DFT results

When the TiVMoCo (1 1 0) surface [P4mm, no. 99] (8.5 Å slab) is calculated with DFT-PBEsol, the surface energy per unit area is 2.51 J m⁻². When a 2D sheet of ZrW2O8 [P-3m1, no. 164] (2-layer-thick film) is calculated with HSE12s+SOC, the VBM depth below vacuum is 10.47 eV. We ran hybrid DFT (HSE06) on S substituting for O in RaBiO2I [C2/c] (1 in 12) and found that its lattice parameter a is 6.305 Å, its b-axis length is 14.98 Å, its lattice parameter c is 5.938 Å, its average of the 2 shortest interatomic distances from the doping site is 2.575 Å and its ΔV_atom/V_atom is 3.687 %. When neutral antisite In on the Au sublattice (InAu) in AuCu2In [I-4m2, no. 119] (36-atom supercell) is calculated with optPBE-vdW, the DOS near E_F (about ±0.4 eV) is 0.260 states/eV per atom. When a neutral vacant Ti site (VTi) in Ti2RuRh [Fm-3m, no. 225] (pure-element reservoirs, 32-atom supercell) is calculated with DFT-PBEsol, the formation energy is 2.11 eV. We ran DFT-PBEsol on Ga incorporated on the Cd sublattice (GaCd) in double perovskite Ba2CdWO6 [Fm-3m, no. 225] (1 in every 4 substituted) (remark: doubtful) and found that its total spin moment per cell is 0.259 Bohr magnetons and its highest spin magnetic moment among all atomic sites is 0.038 Bohr magnetons. When Zn3SSeTe [Imm2, no. 44] is calculated with DFT-PBEsol (remark: doubtful), the static dielectric constant is 10.7. When monoclinic Y2O3 [C2/m] is calculated with r2SCAN+rVV10, the calculated energy band gap is 4.55 eV. Experiment gives Y2O3 (bixbyite, Ia-3) a band gap of 5.5 eV. When a 2D sheet of 1T-Ta2CS2 (1L) is calculated with TM, the WF is 5.37 eV. When Ca3LaNi8 [R3m] is calculated with SevenNet-0 (machine-learned potential), the E_f is -0.24 eV atom⁻¹. We ran DFT-PBEsol on Cu incorporated on the Pb sublattice (CuPb) in LiPbBr3 [P2_1/m, no. 11] (1 in every 6 substituted) (remark: doubtful: it relaxed to a cell whose proportions differ from the given one's by over 8%) and found that its energy of substitution is 2.28 eV. We ran DFT-PBEsol on MgLa3Al [Cmcm, no. 63] and found that its DOS near E_F (about ±0.2 eV) is 0.981 states/eV per atom, its G_H is 19.59 GPa, its Young's modulus E in the Hill approximation is 50.07 GPa, its Poisson's ratio ν_H in the Hill approximation is 0.278, its longitudinal sound velocity v_l (polycrystalline) is 3.445 km/s and its shear sound speed (polycrystalline) is 1.911 km/s. We ran DFT (r2SCAN) on neutral antisite Al on the Ga sublattice (AlGa) (site 4 of 5) in Ga5Al3P5As3 [P1, no. 1] (pure-element reservoirs, 32-atom supercell) and found that its formation energy is -0.09 eV. When the SrAgVTe3 (0 1 0) surface [P2_1/m, no. 11] (4.2 Å slab) is calculated with hybrid DFT (HSE06), the VBM depth below vacuum is 5.37 eV. We ran MS1 on YMnCrSi2 [I-4m2] and found that its DOS near E_F (about ±0.4 eV) is 0.450 states/eV per atom, its spin polarization near the Fermi level is 9.66 % and its highest spin magnetic moment among all atomic sites is 3.393 Bohr magnetons. We ran DFT (r2SCAN) on a neutral vacant La site (VLa) (next to 6 Al, 2 Au and 3 La) in La3AuAl3 [C2/m, no. 12] (42-atom supercell) and found that its DOS near E_F (about ±0.4 eV) is 0.631 states/eV per atom. When the (010) surface of AgCu5 [Cmmm] (10.9 Å film) is calculated with HISS, the WF is 4.40 eV. When Y2Sc5InN8 [P4/mmm, no. 123] is calculated with DFT (r2SCAN), the lattice parameter a is 4.645 Å and the lattice parameter c is 9.216 Å. We ran DFT (r2SCAN) on neutral antisite Mo on the Co sublattice (MoCo) (site 2 of 2) in Mo2Ru3Co3 [Amm2, no. 38] (pure-element reservoirs, 32-atom supercell) and found that its formation energy is 0.61 eV. When a neutral vacant N site (VN) (site 2 of 3) in In6N5As [Cm, no. 8] (pure-element reservoirs, 36-atom supercell) is calculated with DFT-PBEsol, the formation energy is 0.96 eV. We ran WC on the SrCaHgAs2 (1 1 0) surface [Cmc2_1, no. 36] (12.7 Å slab) and found that its electron affinity (EA) is 2.56 eV. We ran DFT (r2SCAN) on Sn incorporated on the Ga sublattice (SnGa) (site 1 of 7) in Ga7AlP2Sb6 [R3m, no. 160] (3.57% Sn-doped) and found that its lattice parameter a is 4.245 Å, its lattice parameter c is 83.03 Å, its average of the 4 shortest interatomic distances from the doping site is 2.796 Å and its ΔV_atom/V_atom is 1.123 %. We ran SevenNet-0 (machine-learned potential) on a neutral vacant Al site (VAl) in Ti2Pd2Au2InAl [P-4m2, no. 115] (pure-element reservoirs, 32-atom supercell) and found that its formation energy is 1.32 eV. When a sheet of ZrPt4S5Se5 [Cm] (2 layers) is calculated with HISS+SOC, the calculated energy band gap is 1.53 eV.